{"formula": "ZrNiAuAl", "sg": "P-6m2", "xc": "DFT-PBEsol", "density of states within about 0.2 eV of the Fermi level [states/eV per atom]": 0.486, "shear modulus (Hill average) [GPa]": 70.95, "Young's modulus (Hill average) [GPa]": 185.3, "elastic constant C11 [GPa]": 250.3, "elastic constant C12 [GPa]": 122.4, "elastic constant C13 [GPa]": 96.03}
{"formula": "MgYCu₄", "sg": "F-43m", "xc": "rVV10", "density of states within about 0.2 eV of the Fermi level [states/eV per atom]": 0.452}
{"formula": "InMnP", "sg": "P4/nmm", "case": "in the MgMnP lattice", "xc": "DFT-PBEsol", "density of states within about 0.2 eV of the Fermi level [states/eV per atom]": 0.918, "spin polarisation near the Fermi level [%]": -50.68, "largest spin moment on one atom [μB]": 0.549}
{"formula": "MgScPtRh", "sg": "F-43m", "xc": "DFT-PBEsol", "remark": "doubtful: the average over energy may be far from the value at the Fermi level itself, and can even change the other way", "density of states within about 0.2 eV of the Fermi level [states/eV per atom]": 0.470}
{"formula": "Ga3AlN3Sb", "sg": "Amm2", "xc": "SCAN", "density of states within about 0.2 eV of the Fermi level [states/eV per atom]": 0.153}
{"formula": "fcc Cu", "case": "uniaxial strain ε = -1% along [001]", "xc": "r2SCAN+D3(BJ)-ATM", "density of states within about 0.2 eV of the Fermi level [states/eV per atom]": 0.283, "mean Fermi velocity [10⁵ m/s]": 11.45, "Drude plasma energy (mean over directions) [eV]": 9.328, "Drude plasma energy (in the basal plane) [eV]": 9.329, "Drude plasma energy (along c) [eV]": 9.326, "resistivity times mean free path, ρλ (mean over directions) [10⁻¹⁶ Ω m²]": 6.502, "expt.": "unstrained Cu (Fm-3m): plasma energy = 8.9 eV, plasma energy = 9.3 eV (bulk), plasma energy = 8.8 eV (by fitting optical data)"}
{"formula": "LaRhAs", "sg": "I4₁md", "case": "-0.75% (001) biaxial strain", "xc": "r2SCAN+SOC", "density of states within about 0.2 eV of the Fermi level [states/eV per atom]": 0.514, "energy relative to the unstrained cell [meV/atom]": 0.930, "mean in-plane stress, positive in tension [GPa]": -0.859}
{"formula": "Sc₆Al₂O", "sg": "Fm-3m", "xc": "WC", "density of states within about 0.2 eV of the Fermi level [states/eV per atom]": 0.992}
{"formula": "Cu₅As", "sg": "Cmmm", "case": "in the Fe₅As lattice", "xc": "rMS-RPBEl", "density of states within about 0.2 eV of the Fermi level [states/eV per atom]": 0.271}
{"formula": "Nb2Al", "sg": "P63/mmc", "xc": "TPSS", "density of states within about 0.2 eV of the Fermi level [states/eV per atom]": 0.737}
{"formula": "NbIrLi", "sg": "P-62m", "xc": "DFT (LDA)", "remark": "doubtful", "density of states within about 0.2 eV of the Fermi level [states/eV per atom]": 0.789}
{"formula": "SrLiIn₄Pd₂", "sg": "Immm", "xc": "SG4", "density of states within about 0.2 eV of the Fermi level [states/eV per atom]": 0.398}
{"formula": "AgLaCoAl₂", "sg": "P4/mmm", "case": "in the MgLaCoAl₂ lattice", "xc": "DFT-HSE06", "density of states within about 0.2 eV of the Fermi level [states/eV per atom]": 0.360, "spin polarisation near the Fermi level [%]": -24.36, "largest spin moment on one atom [μB]": 1.618}
{"formula": "Y₂ZrAl₆", "sg": "P6/mmm", "case": "in the Sc₂ZrAl₆ lattice", "xc": "PBEsol+SOC", "density of states within about 0.2 eV of the Fermi level [states/eV per atom]": 0.310}
{"formula": "TaNb₂Cr₂Mo", "sg": "Cmmm", "case": "ε_biax = +2.4% in the (010) plane, all other strains zero", "xc": "SCAN", "density of states within about 0.2 eV of the Fermi level [states/eV per atom]": 0.826}
{"formula": "Ca2IrCuN2", "sg": "Pmmm", "xc": "WC", "density of states within about 0.2 eV of the Fermi level [states/eV per atom]": 0.310}
{"formula": "LaInSiSn", "sg": "Pmmm", "xc": "DFT (LDA)", "density of states within about 0.2 eV of the Fermi level [states/eV per atom]": 0.502, "mean Fermi velocity [10⁵ m/s]": 6.907}
{"formula": "YNiHgSi2", "sg": "I-4m2", "xc": "HISS", "density of states within about 0.2 eV of the Fermi level [states/eV per atom]": 0.176}
{"formula": "1T-TiS₂", "sg": "P-3m1", "case": "applied [11-20]–[1-100] shear of +3.38%", "xc": "GFN1-xTB (tight binding)", "density of states within about 0.2 eV of the Fermi level [states/eV per atom]": 1.657, "mean Fermi velocity [10⁵ m/s]": 0.493, "energy relative to the unstrained cell [meV/atom]": 2.823, "shear stress [GPa]": 1.532}
{"formula": "HfZrMo₂Si₂", "sg": "Cm", "case": "in the HfZrTa₂Si₂ lattice", "xc": "optB88-vdW", "density of states within about 0.2 eV of the Fermi level [states/eV per atom]": 0.651}
{"formula": "La₂Al₂Se", "sg": "R-3m", "xc": "DFT-r2SCAN", "density of states within about 0.2 eV of the Fermi level [states/eV per atom]": 0.418, "Drude plasma energy (mean over directions) [eV]": 2.631, "Drude plasma energy (in the basal plane) [eV]": 2.616, "Drude plasma energy (along c) [eV]": 2.659, "resistivity times mean free path, ρλ (mean over directions) [10⁻¹⁶ Ω m²]": 30.14, "resistivity times mean free path, ρλ (in the basal plane) [10⁻¹⁶ Ω m²]": 29.81}
{"formula": "NiSe2", "sg": "P-3m1", "case": "+1.2% biaxial strain in the (0001) plane", "xc": "r2SCAN+D3(BJ)", "density of states within about 0.2 eV of the Fermi level [states/eV per atom]": 0.444, "mean Fermi velocity [10⁵ m/s]": 4.937, "energy relative to the unstrained cell [meV/atom]": 3.166, "mean in-plane stress, positive in tension [GPa]": 2.280}
{"formula": "TaP", "sg": "Pnma", "xc": "AM05", "density of states within about 0.2 eV of the Fermi level [states/eV per atom]": 0.302}
{"formula": "Y₂NS", "sg": "P6₃/mmc", "case": "in the Sc₂NS lattice", "xc": "DFT (LDA)", "density of states within about 0.2 eV of the Fermi level [states/eV per atom]": 0.285}
{"formula": "MgSnTe₂", "sg": "R-3m", "case": "at p = 2 GPa", "xc": "DFT (LDA)", "density of states within about 0.2 eV of the Fermi level [states/eV per atom]": 0.033}
{"formula": "Zr₂ZnIn", "sg": "Pmmm", "xc": "LAK", "density of states within about 0.2 eV of the Fermi level [states/eV per atom]": 0.721, "mean Fermi velocity [10⁵ m/s]": 3.369}
{"formula": "TiZr₂Zn₃", "sg": "P4/mmm", "xc": "DFT (LDA)", "density of states within about 0.2 eV of the Fermi level [states/eV per atom]": 0.320}
{"formula": "W₄Nb₃Mo", "sg": "Cm", "case": "ε_biax = +1.5% in the (001) plane, all other strains zero", "xc": "DFT-r2SCAN", "density of states within about 0.2 eV of the Fermi level [states/eV per atom]": 0.495, "energy relative to the unstrained cell [meV/atom]": 13.05, "mean in-plane stress, positive in tension [GPa]": 8.099}
{"formula": "AgHf₂Ti", "sg": "P4/mmm", "xc": "DFT-HSE06", "density of states within about 0.2 eV of the Fermi level [states/eV per atom]": 0.502, "mean Fermi velocity [10⁵ m/s]": 2.847, "shear modulus (Hill average) [GPa]": 58.41, "Young's modulus (Hill average) [GPa]": 149.4, "elastic constant C11 [GPa]": 198.1, "elastic constant C12 [GPa]": 42.74}
{"formula": "CaIrPtO₆", "sg": "P312", "xc": "optB88-vdW", "density of states within about 0.2 eV of the Fermi level [states/eV per atom]": 0.265, "spin polarisation near the Fermi level [%]": -7.48, "largest spin moment on one atom [μB]": 1.252}
{"formula": "CaYPt₂", "sg": "P4/mmm", "xc": "DFT-r2SCAN", "density of states within about 0.2 eV of the Fermi level [states/eV per atom]": 0.411, "mean Fermi velocity [10⁵ m/s]": 7.285}
{"formula": "C40 NbSi2", "sg": "P6222", "xc": "optB88-vdW", "density of states within about 0.2 eV of the Fermi level [states/eV per atom]": 0.387}